Formula & Space group & Case & experiment & Functional & Remark & Result \\
\hline
CdMgTiSe4 & I-4 & - & - & DFT-PBEsol & - & mean atomic volume 27 Å3/atom \\
VSn2TaTe7Se & Pm & at 2 GPa & - & r²SCAN-L & - & optical reflectivity at a wavelength of 589 nm 44.32 %; 589 nm refractive index 2.821; extinction coefficient at 589 nm 2.380; 193 nm refractive index 1.250; extinction coefficient at 193 nm 2.106 \\
Pt7Cu & Fm-3m & +1% uniaxial strain along [111] & - & MEAM (force field) & - & strain energy 0.927 meV per atom; σ_uniaxial (tensile > 0) 2.005 GPa \\
Co3Ge & Cmcm & no spin & - & DFT-PBEsol & - & D(E) averaged from about 0.2 eV below to about 0.2 eV above EF 2.125 states/eV per atom; relative energy (reference: run with ferromagnetic initial moments) 104.0 meV per Co atom \\
MnAlGe & Pmmn & spins up-up-down-down & MnAlGe (P4/nmm): net moment 0.567 μB/atom (extrapolated to 0 K, by magnetisation measurements, on a single crystal) & hybrid DFT (HSE06) & - & magnetic moment 0.0 μB/atom \\
CsBiSSe & R3m & +1.6% biaxial strain in the (0001) plane, other dimensions held & - & DD-r²SCANH & - & computed bandgap 1.9 eV \\
phosphorus trioxide & R3m & - & P4O6 (P21/m): formation enthalpy -1640.1 kJ/mol, or -1.6998 eV/atom (derived using P4O10 formation enthalpy of -2983.1 kJ/mol) & RPA@r²SCAN & - & E_f -1.6 eV/atom \\
InSnCrCl6 & P3 & +4.5% shear strain between [1-100] and [11-20] & - & r²SCAN+rVV10 & doubtful & CBM effective mass 1.73 m₀ \\
Rh8Cu & I4/mmm & at 12 GPa & - & vdW-DF2 & - & D(E) averaged from about 0.2 eV below to about 0.2 eV above EF 1.905 states/eV per atom \\
Au5Sn4Bi & P3m1 & - & - & hybrid DFT (HSE06) & - & D(E) averaged from about 0.2 eV below to about 0.2 eV above EF 0.307 states/eV per atom \\
C5H8NO3PS & P21/c & at 1.5 GPa & - & r²SCAN+D3(BJ) & doubtful: two programs disagree under rVV10 & CBM effective mass 6.92 m₀ \\
Co3CuAl2 & P3m1 & at 4.5 GPa & - & PET-OMat-S (machine-learned potential) & - & mean atomic volume 12 Å3/atom \\
Ca2MgRhO6 & R-3 & - & - & DFT-PBEsol & not the ground state & D(E) averaged from about 0.2 eV below to about 0.2 eV above EF 0.745 states/eV per atom; maximum atom-resolved spin moment 0.000 μ_B \\
C14H14N4O4 & P-1 & +1.5% biaxial strain in the (001) plane & - & rVV10 & - & strain energy 0.168 meV per atom; ⟨σ∥⟩ (tension positive) 0.223 GPa \\
MnPd5Sb & P4/mmm & - & - & DFT (LDA) & - & stiffness matrix element C13 158.7 GPa; stiffness matrix element C33 234.8 GPa; stiffness matrix element C44 92.48 GPa; maximum atom-resolved spin moment 3.843 μ_B; MAE per atom (> 0 for easy axis) -0.002 meV per atom; uniaxial magnetocrystalline anisotropy constant Ku (positive for easy axis) -0.016 MJ/m³ \\
χ-WCo3 & - & -0.8% biaxial strain in the (10-10) plane & - & DFT-PBEsol & - & D(E) averaged from about 0.2 eV below to about 0.2 eV above EF 0.782 states/eV per atom; near-EF spin polarization -1.37 %; maximum atom-resolved spin moment 0.288 μ_B; strain energy 2.867 meV per atom; ⟨σ∥⟩ (tension positive) -4.898 GPa \\
C7H6N4O & P-1 & - & - & DD-RSH-CAM & - & computed bandgap 4.9 eV \\
Mg2Sc2Pt3 & R-3m & - & - & PET-OMAD-S (machine-learned potential) & - & mean atomic volume 18 Å3/atom \\
MgCd2Cl6 & C2/m & - & - & revM11 & - & computed minimum vertical band gap 10.72 eV \\
InTlH6 & Fm-3m & - & - & hybrid DFT (HSE06) & doubtful: it includes the strain energy of another functional's geometry & E_f 0.5 eV/atom \\
LuBi & Pm-3m & - & LuBi (Fm-3m): band gap 0 eV (metallic, no gap) & rMS-RPBEl & - & computed bandgap 0.0 eV \\
Li3In2 & R-3m & -1% biaxial strain in the (0001) plane & unstrained Li3In2 (R-3m): a = 4.74, c = 14.7 Å (single crystal, single-crystal X-ray diffraction) & DFT (r2SCAN) & - & a 4.681 Å; c-axis lattice parameter 14.60 Å; D_calc 4.502 g/cc; average nearest-neighbor distance ⟨dNN⟩ 2.820 Å; shortest bond length from Li to its first coordination sphere 2.781 Å; distance from Li to its farthest first-shell neighbor 3.274 Å \\
calcium fluoride & P63/mmc & - & CaF2 (Fm-3m): band gap 12.0 eV (approximate value) & PBEsol+D3 & - & computed bandgap 6.1 eV \\
RhPt2Cu4Ni & I4/mmm & -1.5% biaxial strain in the (001) plane & - & PET-OMat-S (machine-learned potential) & - & strain energy 2.776 meV per atom; ⟨σ∥⟩ (tension positive) -2.349 GPa \\
C18H4I4N4S4 & P-1 & at 2 GPa & - & r²SCAN+SOC & - & reciprocal of the direction-averaged inverse hole effective mass 2.535 m₀ \\
zinc metagermanate & R32 & - & - & DFT-PBEsol & - & E_f -1.6 eV/atom \\
C24H15PF6O8S8 & P-1 & - & - & r²SCAN+D3(BJ) & doubtful: the gap is so narrow that the bands may be crossed or inverted & computed bandgap 0.1 eV \\
Ba3Al2Se6 & I4/mmm & - & - & MACE-MPA-0 (machine-learned potential) & - & G_VRH 18.49 GPa; Young's modulus (Voigt–Reuss–Hill average) 48.25 GPa; stiffness matrix element C11 61.41 GPa; stiffness matrix element C12 37.46 GPa; stiffness matrix element C13 21.98 GPa; stiffness matrix element C33 85.28 GPa \\
Zn2CrAl3O8 & R-3m & - & - & PET-OMat-S (machine-learned potential) & - & lowest zone-center optical phonon frequency (negative if imaginary) 181.4 1/cm \\
CsSbTe2 & R3m & - & - & DFT-PBEsol & doubtful & mean clamped-ion dielectric constant 13.01; mean long-wavelength refractive index 3.607 \\
Au12In3Sn & P4/mmm & - & - & DFT (LDA) & doubtful: it includes the strain energy of another functional's geometry & E_f -0.1 eV/atom \\
Ti2WAl3 & Cmmm & - & - & PET-OMat-S (machine-learned potential) & - & lowest zone-center optical phonon frequency (negative if imaginary) 167.4 1/cm \\